Calculated properties

1. HfTa2NbC4 (Cm): PET-MAD-S 1.6 (machine-learned potential) bulk modulus B0 251 GPa
2. KCdSb (P4/nmm), -3% biaxial strain parallel to (001): DFT (PBE) volume 32 Å^3/atom
3. PdNiSi (P-62m): DFT (PBEsol) volume 12 Å^3/atom
4. LiInTe2 (R3m), +1% biaxial strain parallel to (0001): DFT (PBEsol) total energy per atom referenced to zero strain 1.022 meV/atom, average in-plane stress (σxx + σyy)/2 (tensile > 0) 0.595 GPa
5. AuCuSn2 (P-3m1), -3% strain applied along the [0001] axis: PET-OMAD-S (machine-learned potential) volume 20 Å^3/atom
6. chalcopyrite CuGaSe2, pressurized to 4 GPa: SevenNet-0 (machine-learned potential) (remark: without LO-TO splitting) highest optical phonon frequency at Γ 239 cm-1; vs measured: CuGaSe2 (I-42d) at ambient pressure: highest zone-centre phonon 257 cm⁻¹ (polarised infrared reflectivity)
7. Si2GeSn (R3m), -0.5% strain applied along the [11-20] axis: DFT-LDA volume 23 Å^3/atom
8. IrCuAl2 (P4/mmm): DFT (PBEsol) volume 13 Å^3/atom
9. TaWMo2Se8 (P-6m2), -1.6% biaxial strain parallel to (0001): PBE+D3(BJ) DOS near EF (about ±0.4 eV) 0.216 states/eV per atom, total energy per atom referenced to zero strain 7.507 meV/atom, average in-plane stress (σxx + σyy)/2 (tensile > 0) -3.695 GPa
10. MnSe (Cmc21): PBE+U maximum atom-resolved spin moment 4.447 μB
11. LaAgO2 (R-3m), pressurized to 10 GPa: DFT (PBEsol) theoretical min. direct gap 2.835 eV
12. In4S3Se3 (R32), -3.6% biaxial strain parallel to (10-10): DFT (PBE) lowest ω_opt(Γ) (< 0 if imaginary) 45.96 cm-1
13. GeSiN2O (Cm), +3% biaxial strain parallel to (001): HSE06@PBE theoretical min. direct gap 4.971 eV
14. vacancy-ordered double perovskite Cs2TeCl6, +1% biaxial strain parallel to (001): DFT-LDA theoretical energy band gap 2.6 eV; vs measured: unstrained Cs2TeCl6 (Fm-3m): optical gap 2.51 eV (powder, optical absorption edge)
15. In6TeSe2S3 (Cm), -1.2% strain applied along the [100] axis: PET-MAD-S 1.6+D3(BJ) (machine-learned potential) volume 29 Å^3/atom
16. AuInSn2 (P-3m1): PET-OMat-S (machine-learned potential) lowest ω_opt(Γ) (< 0 if imaginary) 38.57 cm-1
17. GeSi7 (Pmm2), pressurized to 4 GPa: GFN1-xTB (tight binding) (remark: without LO-TO splitting) highest optical phonon frequency at Γ 476 cm-1
18. Fe3Co (Pm-3m), on the lattice of Fe3Pt: DFT (PBEsol) (remark: doubtful: the cells may be in different spin or electronic states, so their differences needn't come from the stated change) ρ0λ averaged over transport directions 7.265 10⁻¹⁶ Ω m²
19. α-CsSnI3 (Pm-3m), -2% strain applied along the [001] axis: mBJ theoretical energy band gap 0.6 eV
20. Eu3Mg3Sb4 (I-43d): PBE+U magnetization M 0.0 μB per atom
21. Ni3In2 (R-3m), +1.2% shear strain between [11-20] and [1-100]: DFT (PBE) DOS near EF (about ±0.2 eV) 0.506 states/eV per atom, total energy per atom referenced to zero strain 0.351 meV/atom, shear stress 0.602 GPa
22. InS (Fm-3m): DFT-LDA bulk modulus B0 73 GPa
23. LuInGa2O6 (R3), +0.8% biaxial strain parallel to (0001): PBEsol+D3 electron band mass 0.25 m_e
24. GaAl2N3 (P3m1), [11-20]–[1-100] shear strain: +1.5%: HSE06@PBE theoretical min. direct gap 4.286 eV; vs measured: GaAl2N3 (alloy, P63mc): band gap 4.87 eV (film, optical transmittance and reflectance)